Calculated properties

formula, space group, case, method, remark, calculated band gap [eV], experiment
Pb₂Sn₂S₂SeTe, "Pm, monoclinic", 2/2 superlattice, WC, "doubtful: the cells may differ in a second way, such as a distortion that only some of them made, so their differences needn't come from the stated change", 0.24, -
TiZrGe₂, "Amm2, orthorhombic", -, PBE, -, 0.00, -
MoTiSSe₂Te, "Pm, monoclinic", 2/2 superlattice, LDA, -, 0.00, -
zinc-blende SiGe, -, 1/1 superlattice, GW (G0W0 from PBE), -, 1.07, "Si0.5Ge0.5 (alloy, amorphous): optical gap = 1.43 eV (film, hydrogenated a-Si,Ge:H, about 50 at.% Ge, magnetron sputtered, Tauc plot)"
CoNiSi, "Pnma, orthorhombic", -, PBEsol, -, 0.00, -
MoWSe₄, "P6̄m2, hexagonal", -, PBE+D3(BJ), -, 0.79, "Mo0.5W0.5Se2 (monolayer, P63/mmc): optical gap = 1.63 eV (monolayer, 12 K, photoluminescence)"
tungsten disulfide, -, "isolated sheet, two monolayers stacked with a 180° twist, sulfur over hollow sites", HSE06, -, 1.98, -
Sc₂CsCAs, "P4mm, tetragonal", -, HSEsol, -, 1.60, -
NiFeHf, "P4̄m2, tetragonal", 2/2 superlattice, LDA, -, 0.00, -
BiSbTe₃, -, "isolated sheet, bilayer, 180° twist, Te above subsurface Te", HSE06, -, 0.78, -
gallium(II) sulfide, -, isolated sheet, vdW-DF-cx, -, 2.55, -
hcp platinum, -, -, WC, -, 0.00, "Pt (phase not stated): band gap = 0 eV (a metal, no gap)"
InAlAg₂Te₄, "I4̄, tetragonal", 1/1 superlattice, LDA, -, 0.56, -
InAl2As2Bi, P3m1, -, LAK, -, 0.00, -
molybdenum ditelluride, -, "isolated sheet, bilayer, one layer rotated by 180°, Te directly above Te", HSE06@PBE, -, 1.51, -
Sr2MgZnF8, P4/mmm, 1 + 1 superlattice, HSE06@PBE, -, 6.66, -
Zn₄TeSSe₂, "P3m1, trigonal", 3/3 superlattice, r2SCAN+D3(BJ), -, 0.87, -
Ge4S2TeSe, Pm, 2 + 2 superlattice, HSE06@PBE, -, 1.19, -
CoFe₂Ni, "P6̄m2, hexagonal", -, RPBE, -, 0.00, -
Hg₄CdZnS₂Te₄, "P3m1, trigonal", 1/1 superlattice, HSE06, -, 0.00, -
Mo₂SSe₂Te, "Pm, monoclinic", -, r2SCAN, -, 0.72, -
Pb₂Pt₃TeS, "R3m, rhombohedral", -, WC, -, 0.00, -
Nb₂ScLaO₈, "Cm, monoclinic", -, r2SCAN+D3(BJ)-ATM, -, 3.39, -
Sn2GeSiO8, I-4, -, GW (G0W0 from PBE), -, 3.04, -
perovskite barium stannate, -, -, HSE03, -, 2.26, "band gap = 2.95 eV (cubic perovskite, single crystal, optical transmission)"
SnHfPbBaO₆, "P4mm, tetragonal", 1/1 superlattice, HSE06@PBE, -, 4.16, -
GaRe₃, "I4/mmm, tetragonal", -, SCAN, -, 0.00, -
CuBa₂O₂Te, "P4/mmm, tetragonal", -, r2SCAN+D3(BJ), -, 0.00, -
IrCuNiMo, "Pmmm, orthorhombic", -, PBE, -, 0.00, -
SnSb₂Te₄, -, "isolated sheet, 2L, θ = 180°, Te atop Sb", PBE, -, 0.39, -
AlMgAg₄Sc₂, "P4/mmm, tetragonal", 1/1 superlattice, PBE, -, 0.00, -
GeSb2Se4, -, "sheet, two layers, turned 180°, Se over Se", HSE06, "doubtful: the step to a band edge, which was taken from another method's bands, may not hold here", 0.00, -